Computed values

Ga2 Y1 (No. 191), compare: elements by RPBE → volume in RPBE 21.77 Å³ per atom, formation energy in RPBE -0.637 eV per atom [experiment: volume 21.10 Å³/atom (diffraction), formation enthalpy -204.3 kJ/mol (powder, high-temperature direct synthesis calorimetry)]